DFT results

Calculations on the (110) surface of AlSb (F-43m) (13.1 Å film) with PBE yield an ionization potential (IP) of 4.83 eV. In the lab, it shows an ionisation energy of 5.22 eV ((110) face). With PBEsol, we obtain for the Li3AgCl3Br(100) surface (I4mm, tetragonal) (t_film = 5.2 Å) an ionization potential (IP) of 6.41 eV. With PBE, we obtain for the TaNbP2(010) surface (Pc, monoclinic) (t_film = 14.1 Å) an ionization potential (IP) of 4.10 eV. Calculations on a (11-20) surface slab of Cs2O (roughly 8 angstroms thick) with PBE+D3(BJ) yield an ionization potential (IP) of 2.02 eV.